Calculated properties

According to r²SCAN+rVV10, (Se7S)(SCl2)(SeCl2) (space group P1) has an energy of formation of -0.11 eV per atom.
According to DFT-r2SCAN, K2NbO3(OH) (space group Cm) has a density of 3.64 g/cm³, an energy above competing phases of 2 meV/atom and a cohesive energy of 5.00 eV/atom.
At the DFT-r2SCAN level, Sr2SBr2 (space group P63mc) shows a density of 3.61 g/cm³, an energy above competing phases of 36 meV/atom and a cohesive energy of 4.24 eV/atom.
According to DFT-PBE, α-silver orthovanadate has an energy of formation of -1.12 eV per atom.
At the DFT-r2SCAN level, barium zinc fluoride (space group #36) shows a density of 5.21 g/cm³, an energy above competing phases of 2 meV/atom and a cohesive energy of 4.58 eV/atom.
According to DFT-r2SCAN, wurtzite aluminium phosphide has a density of 2.34 g/cm³, an energy above competing phases of 5 meV/atom and a cohesive energy of 4.23 eV/atom. In the lab, AlP (F-43m) shows a cohesive energy of 4.18 eV per atom (four-coordinate structure). In the lab, AlP (zincblende, F-43m) shows a density of 2.42 g/cm³ (298 K).
At the DFT-r2SCAN level, layered antiperovskite Li7O2Br3 (space group I4/mmm) shows a density of 3.18 g/cm³, an energy above competing phases of 23 meV/atom and a cohesive energy of 3.57 eV/atom.
According to DFT-r2SCAN, NiAuSb2 (space group #164) has a bulk modulus of 103 GPa.
At the DFT-r2SCAN level, K5TlO4 (space group Pmmn) shows a volume of 21.6 Å³ per atom.
At the DFT-r2SCAN level, PaTaO5 (space group #15) shows a density of 8.23 g/cm³ and a cohesive energy of 7.57 eV/atom.
At the r²SCAN+U level, uranium(VI) oxide (space group #194) (treated as non-magnetic) shows a shear modulus of 50.4 GPa and a Young's modulus of 138 GPa.
According to DFT-PBE, Na2(OH)I (space group #62) has a bulk modulus of 11 GPa.
At the DFT-PBEsol level, KMnO2 (space group #31) shows a density of 4.02 g/cm³.
According to DFT-r2SCAN, K2LiAlF6 (space group #123) has a density of 3.07 g/cm³, an energy above competing phases of 47 meV/atom and a cohesive energy of 4.66 eV/atom. When K2LiAlF6 (high-temperature form, P3m1) is measured, the density is 2.996 g/cm³ (single crystal, directly measured density).
According to DFT-r2SCAN, Lu2Mn3RuSi4 (space group #12) has a density of 7.57 g/cm³, an energy above competing phases of 8 meV/atom, a cohesive energy of 5.01 eV/atom and a states at Fermi level of 0.38 per eV per atom.
At the r²SCAN+rVV10 level, MnNb2S4 (space group #7) shows a density of 4.98 g/cm³, an energy above competing phases of -21 meV/atom and a cohesive energy of 5.50 eV/atom. Experiment gives Mn0.5NbS2 (alloy, hexagonal) a density of 4.71 g/cm³.
At the DFT-HSE06 level, magnesium antimonate (space group #162) shows a calculated band gap of 4.36 eV. As measured, MgSb2O6 (P42/mnm) has an optical gap of 4.3 eV (powder, optical).
At the r²SCAN+U level, Mn7SiO16 (space group #13) (remark: the magnetic order is undecided) shows a net moment of 0.12 μB per atom.
At the DFT-r2SCAN level, Ba4Fe3O9 (space group Cm) shows a largest atomic moment of 3.72 μB, a magnetisation of 0.19 T and a lead of parallel spins over the best other order of -49 meV per magnetic atom.
At the DFT-r2SCAN level, Tl2MgO4 (space group #91) (gap: HSE06, wavelength: 808, thickness: 500) shows a calculated Kane energy of the transition across the least direct gap of 0.09 eV.
According to r²SCAN+U, Rb3CoO3(O2) (space group #11) has a largest atomic moment of 2.12 μB, a magnetisation of 0.00 T and a lead of parallel spins over the best other order of -32.4 meV per magnetic atom.
At the r²SCAN+U level, Ni2Cr2O7 (space group #12) shows a largest atomic moment of 1.68 μB and a lead of parallel spins over the best other order of -33.4 meV per magnetic atom.
At the r²SCAN+rVV10 level, RhSbSe2S (space group #62) shows a volume of 21.9 Å³ per atom.
At the r²SCAN+U level, Ag2CrF6 (space group #136) shows a density of 5.01 g/cm³, an energy above competing phases of 17 meV/atom and a states at Fermi level of 0.52 per eV per atom.
According to DFT-r2SCAN, Sr2TbRuO6 (space group P21/c) has a density of 6.40 g/cm³ and an energy above competing phases of -20 meV/atom.
At the r²SCAN+rVV10 level, FePS4 (space group I222) shows a net moment of 0.00 μB per atom.
At the DFT-r2SCAN level, Be(OH)2 (space group P212121) shows a calculated band gap of 5.93 eV.
At the r²SCANh level, NaAlSi (space group P4/nmm) shows an energy of formation of -0.15 eV per atom.
According to r²SCAN+U, Co4F13 (space group #71) has a largest atomic moment of 3.16 μB, a magnetisation of 0.06 T and a lead of parallel spins over the best other order of -106 meV per magnetic atom.
At the r²SCAN+rVV10 level, lithium superoxide (space group #139) shows a density of 2.21 g/cm³, a cohesive energy of 3.36 eV/atom and a states at Fermi level of 0.216 per eV per atom.
According to DFT-r2SCAN, NdRu3Si2 (space group #191) has a volume of 16.4 Å³ per atom.
At the DFT-r2SCAN level, EuAl3 (space group #221) shows a largest atomic moment of 6.69 μB, a magnetisation of 0.00 T, a size of the spin polarisation at Fermi level of 0.0 % and a lead of parallel spins over the best other order of -47 meV per magnetic atom.